rhombohedral potassium niobate (R3m) (+1% (112̄0) biaxial strain) was studied in r2SCAN+D3(BJ), where its atomic volume equals 13.0 A^3/atom. Experiment gives unstrained KNbO3 (P4mm) a volume of 12.98 Å³/atom (diffraction). Within PET-MAD-S 1.6 (machine-learned potential), Li₂Hg₂PSb (R3m) is found to have an atomic volume of 22.1 A^3/atom.